DFT results

Ba2WO5 in #62, Co substituting for W, on 1 of 4 sublattice sites / GGA-PBEsol (remark: doubtful) / calculated largest Eg near the Fermi energy: 0.400 eV; vs measured: undoped Ba2WO5 (Pnma): band gap = 3.9 eV (powder, UV-vis diffuse reflectance)
Mg2Zn4S5Te in P3, Ca substituting for Mg (4-fold site), 1 in 6 / HSE06 / calculated largest Eg near the Fermi energy: 3.317 eV / calculated HOMO-LUMO gap: 3.317 eV
HfZr2SnO8 in P-42m / GGA-PBEsol / electron effective mass: 0.84 m0
SnGeSi4N8 in Pm / MACE-MPA-0 (machine-learned potential) / volume per atom: 11.9 Å3/atom